Simulation summary

- orthorhombic Sn4Cd4S4Te3Se (Fmm2): DFT-PBEsol formation energy per atom -0.37 eV atom⁻¹
- monoclinic Ag2Al(100) surface (C2/c), 3.5 Å thick: DFT-PBEsol surface energy σ 1.27 J m⁻²
- Ba2LaTaO6 (R-3), Na substituting for Ta, 1 in 4: DFT-PBEsol (remark: doubtful) total magnetization of the cell 4 μ_B
- trigonal Ti2SnO6(10-10) surface (P-31m), 13.0 Å thick: HISS+SOC electron affinity 4.13 eV
- tetragonal Y3Fe2B2N3 (I4/mmm), neutral vacant iron site (Va(Fe)), 50-atom supercell, referenced to the pure elements: SCAN+rVV10 (remark: doubtful: it includes the strain energy of another functional's geometry) energy of formation 2.61 eV
- MgYAl, (10-10) film, around 9 angstroms thick, outermost yttrium swapped out for lutetium: DFT (LDA) mean density of states in a window of roughly ±0.2 eV centred on EF 1.098 states/eV per atom
- HfPt2, (101) film, ~13 Å slab cut parallel to {301} of the tetragonal parent structure, with Pd occupying the outermost Pt sites: HISS+SOC calculated band gap Eg 0.00 eV
- Rb3PoH (R-3m), neutral H vacancy, 35-atom cell: DFT (LDA) (remark: doubtful: the moment doesn't fit the electron count, so bands are partly filled on this k-mesh) total magnetization of the cell 0.750 μ_B, largest atomic spin magnetic moment 0.096 μ_B
- tetragonal Sr2Pd4P3 (I-4m2): DFT-r2SCAN cell length a 4.218 Å, c-axis length 19.27 Å
- tetragonal W2Mo5 (I4/mmm): EAM (force field) single-crystal elastic constant C44 123.6 GPa, isotropic Poisson ratio (VRH) 0.301, longitudinal sound velocity vl (polycrystalline) 6.013 km/s, transverse sound velocity vt of the polycrystalline aggregate 3.211 km/s, Debye temperature ΘD from the average sound velocity 425.7 K
- monoclinic Ga3AlP2As2 (Pm), neutral vacant gallium site (Va(Ga)) (site 1 of 3), supercell of 32 atoms: DFT-r2SCAN avg. 1NN radial relaxation around the defect (+ outward, − inward) -0.049 Å, maximum host-atom displacement 0.106 Å
- orthorhombic ZnP2 (zinc diphosphide) (Pna21), (010) slab, 10.2 Å thick: DFT-r2SCAN surface energy σ 1.26 J m⁻²
- triclinic CsSnS3(110) surface (P-1), 10.8 Å thick: HISS calculated min. direct gap 3.539 eV [lab value: bulk CsSnS3 (triclinic, P-1): band gap = 2.44 eV]
- rhombohedral CoNiAl6 (R3m): EAM (force field) cell volume per atom 15.3 Å^3/atom
- monoclinic Be2HgZn3Te6 (Cm), bismuth incorporated on the tellurium sublattice (Bi(Te)) (site 6 of 6), site fraction 1/18: DFT-r2SCAN cell length a 15.98 Å, b-axis lattice constant 4.242 Å, c-axis length 10.15 Å, mean distance between the dopant and its 4 nearest neighbours 2.612 Å, ΔV/V (per-atom volumes) 0.181 %
- YCu6O8Cl (Fm-3m), Zn substituting for Cu, 1 in 12: DFT-HSE06 (remark: doubtful: it includes the strain energy of another functional's geometry) ΔE_sub -1.83 eV
- Be6Hg2MgZn3Te12 (Cm): r2SCAN+SOC (remark: doubtful: it includes the strain energy of another functional's geometry) enthalpy of mixing ΔH_mix from the P3m1 end members Be3HgZn2Te6 and Be3HgMg2Te6 2.526 meV atom⁻¹
- tetragonal YFe4Sn6(001) surface (I-42m), 4.7 Å thick: DFT-r2SCAN work function 4.35 eV
- rhombohedral BaZrO3 (BZO) (R-3c): DFT-HSE06 cell volume per atom 14.7 Å^3/atom [lab value: BaZrO3 (Pm-3m): volume = 14.73 Å³/atom (diffraction)]
- CuAlTe2 (I-42d), Ir substituting for Cu, 1 in 8: MS-B86bl (remark: doubtful: it includes the strain energy of another functional's geometry) ΔE_sub 2.28 eV
- orthorhombic Mg4Te3S (Amm2): SOGGA formation energy per atom -0.83 eV atom⁻¹
- triclinic CsTiSeS2(110) surface (P-1), 10.3 Å thick: DFT-r2SCAN ionization potential (IP) 4.11 eV
- tetragonal Ti5Cr3N8 (P4mm): DFT-PBEsol single-crystal elastic constant C13 128.3 GPa, single-crystal elastic constant C33 599.6 GPa, single-crystal elastic constant C44 138.3 GPa, largest atomic spin magnetic moment 2.053 μ_B, isotropic Poisson ratio (VRH) 0.242
- trigonal Mo2VSe2Te4 (P3m1), neutral selenium on the tellurium site (Se(Te)) (site 1 of 4), 36-atom supercell, referenced to the pure elements: PET-OMat-S (machine-learned potential) (remark: doubtful: it includes the strain energy of another functional's geometry) energy of formation -0.63 eV
- Ta5BGe3 (P63/mcm), neutral Ta vacancy (17-fold site), 36-atom cell, from the pure elements: rev-vdW-DF2 (remark: doubtful: it includes the strain energy of another functional's geometry) energy of formation 1.92 eV
- monoclinic YSc4In2N7 (C2/m), lead incorporated on the scandium sublattice (Pb(Sc)) (site 2 of 2), site fraction 1/8: DFT (LDA) (remark: doubtful: the moment doesn't fit the electron count, so bands are partly filled on this k-mesh) calculated width of the largest electronic gap close to EF 0.833 eV, calculated gap between the highest occupied and lowest unoccupied levels 0.000 eV
- tetragonal Ti5Ru3 (P4/mmm): DFT-r2SCAN cell length a 3.071 Å, c-axis length 12.67 Å, ρ 7.536 g/cm³, mean NN distance 2.643 Å, min. internuclear distance 2.637 Å
- trigonal TiP2O6F2 (P-3), sheet, 2 ML: HSE06+D3 ionization potential (IP) 9.65 eV
- tetragonal Ta4W5Mo(110) surface (P4/mmm), 4.5 Å thick: DFT-PBEsol surface energy σ 3.23 J m⁻²
- triclinic BaIrO5 (P-1), nickel incorporated on the iridium sublattice (Ni(Ir)), site fraction 1/4: DFT-r2SCAN (remark: doubtful: the cells may be in different spin or electronic states, so their differences needn't come from the stated change) mean density of states in a window of roughly ±0.4 eV centred on EF 0.352 states/eV per atom
- monoclinic Ga3AlNAs3 (Pm), neutral vacant gallium site (Va(Ga)) (site 3 of 3), supercell of 32 atoms: DFT-r2SCAN maximum host-atom displacement 0.408 Å
- TeSe2 (R-3m), sheet, 3 layers: PET-OMat-S+D3(BJ) (machine-learned potential) cleavage energy 0.33 J m⁻²